[PET-MAD-S 1.6 (machine-learned potential)] MgSO4 (I-4): V/N = 16.8 A^3/atom [lab value: MgSO4 (Pnma): volume = 11.35 Å³/atom (293 K, diffraction)]
[PBEsol] gallium nitride (GaN) (P6₃/mmc): V/N = 9.6 A^3/atom [lab value: GaN (P63mc): volume = 11.52 Å³/atom (diffraction)]
[HSEsol] TiS (P63/mmc): V/N = 14.0 A^3/atom [lab value: volume = 15.18 Å³/atom (diffraction)]
[PBEsol+U] vanadium thallium fluoride (VTlF₃) (Pm3̄m): V/N = 14.6 A^3/atom